We ran DFT-HSE06 on CdI2-type hafnium diselenide and found that its calculated smallest direct gap is 2.132 eV. Experiment gives HfSe2 (P-3m1) a smallest direct gap of 2.02 eV (1T, reflectivity).

When the (11-20) face of CuPt-ordered Ga2PAs (8.0 Å film) is calculated with GLLB-SC, the calculated smallest direct gap is 2.484 eV. In experiments on GaP0.5As0.5 (alloy, F-43m), the smallest direct gap is 2.04 eV (polycrystal, 1e+17 carriers per cm³, 300 K, electroreflectance).

We ran PBE0@PBE on monoclinic Sr2MgB2O6 (C2/m) and found that its calculated smallest direct gap is 7.420 eV. In the lab, it shows an optical gap of 7.21 eV (single crystal, UV cut-off edge in transmission).

We ran WC on w-BN (P63mc) and found that its calculated smallest direct gap is 8.251 eV. Measurements on BN (hexagonal layered, P63/mmc) find a smallest direct gap of 6.36 eV (film, 300 K, photocurrent excitation spectroscopy).

We ran DFT-HSE06 on the (11-20) face of rhombohedral InGaPAs (R3m) (4.1 Å film) and found that its calculated smallest direct gap is 2.611 eV.

When the (0001) face of geikielite (magnesium titanate) (14.0 Å film) is calculated with HSEsol, the calculated smallest direct gap is 3.760 eV. In the lab, bulk MgTiO3 (geikielite, R-3) shows a band gap of 3.7 eV.

We ran HSE06@PBE on the (001) face of tetragonal barium peroxide (I4/mmm) (3.4 Å film) and found that its calculated smallest direct gap is 4.600 eV.

We ran LAK on the (001) face of alpha-germanium (17.3 Å film, hydrogen-capped) and found that its calculated smallest direct gap is 1.063 eV.